Computed values

- orthorhombic TaZr₂WSi₄ [Pmmm]: PBEsol formation energy -0.33 eV/atom
- tetragonal MnSrSbF [P4/nmm], +0.75% (001) biaxial strain: PBE largest spin moment on one atom 4.304 μB
- rhombohedral RuLaBa₂O₆ [R-3]: r2SCAN largest spin moment on one atom 2.099 μB, energy relative to the P-1 structure 0.07 meV/atom [lab value: RuLaBa2O6 (P-1): ordered moment = 1.96 μB (powder, for Ru, neutron diffraction)]
- orthorhombic hafnium germanate [Cmmm], uniaxial strain ε = -0.75% along [010]: revPBE calculated smallest direct gap 1.428 eV
- ZrPtPd2Ge2 [P2/m]: r2SCAN density of states within about 0.4 eV of the Fermi level 0.556 states/eV per atom
- monoclinic Sr₃Si₂Sb₄ [C2/c]: LDA hole mass (harmonic mean over directions) 0.282 m_e
- orthorhombic NiRu₃Si₈ [Cmmm], at a pressure of 5 GPa: PBEsol density of states within about 0.4 eV of the Fermi level 0.391 states/eV per atom
- trigonal ScLuF₆ [P-3m1]: SevenNet-l3i5+D3(BJ) (machine-learned potential) lowest optical phonon at the zone centre (negative if imaginary) 55.71 cm⁻¹